DFT results

With PET-OMAD-S (machine-learned potential), we obtain for ordered In2.5Ga0.5S4 (I-4) (uniaxially strained by -2% along [110]) (remark: doubtful: this method may have relaxed the cell to another structure than the given one) an energy relative to the unstrained cell of 1.739 meV/atom and a uniaxial stress, positive in tension of -1.150 GPa.

With DFT-r2SCAN, we obtain for NiRh3 (P-6m2) (remark: not the ground state; doubtful) a density of states within about 0.2 eV of the Fermi level of 1.773 states/eV per atom, a mean Fermi velocity of 2.877 10⁵ m/s, a Drude plasma energy (mean over directions) of 6.638 eV, a Drude plasma energy (in the basal plane) of 6.544 eV, a Drude plasma energy (along c) of 6.823 eV and a resistivity times mean free path, ρλ (mean over directions) of 4.641 10⁻¹⁶ Ω m².

Experimentally, unstrained TeO2 (alpha-TeO2 (paratellurite), P41212) has a smallest direct gap of 3.79 eV (powder, diffuse reflectance spectroscopy). With DFT-HSE06, we obtain for γ-tellurium dioxide (shear strain of +1.5% between the [010] and [001] directions) a calculated smallest direct gap of 4.469 eV.

Calculations on AgMnF6 (R-3) with DFT-PBEsol (remark: doubtful) yield a volume of 13 Å³ per atom.

Calculations on Ga4Ca2Sr (Immm) (ε_biax = +1.2% in the (001) plane) with PET-OMAD-S (machine-learned potential) yield a volume of 26 Å³ per atom.

With MS2, we obtain for ordered ScSi0.5Ge0.5 (Amm2) (shear strain of +1.12% between the [010] and [001] directions) a density of states within about 0.2 eV of the Fermi level of 0.476 states/eV per atom and a mean Fermi velocity of 4.717 10⁵ m/s.

With rVV10, we obtain for WSnV2S8 (Pmm2) a density of states within about 0.4 eV of the Fermi level of 0.519 states/eV per atom, a spin polarisation near the Fermi level of 9.97 % and a largest spin moment on one atom of 0.924 μB.

As measured, BaF2 (Fm-3m) has a formation enthalpy of -286.5 kcal/mol. With DFT-HSE06, we obtain for BaF2 (P63/mmc) (remark: doubtful: it includes the strain energy of another functional's geometry) a formation energy of -3.9 eV per atom.

With DFT-PBEsol, we obtain for SnInAlSrO6 (R3) ((11-20) in-plane biaxial strain of +2%, no out-of-plane cell relaxation) a static dielectric constant of 10.

Calculations on In2Cu (Fm-3m) with DFT-PBEsol (remark: without LO-TO splitting) yield a highest zone-center phonon of 159 cm⁻¹.

With DFT-HSE06, we obtain for SrZn2 (P6/mmm) (remark: without LO-TO splitting) a highest zone-center phonon of 141 cm⁻¹.

In experiments on TiTe (P63/mmc), the volume is 20.34 Å³/atom (diffraction). Calculations on titanium monotelluride (TiTe) (Pnma) with DFT-r2SCAN yield a volume of 22 Å³ per atom.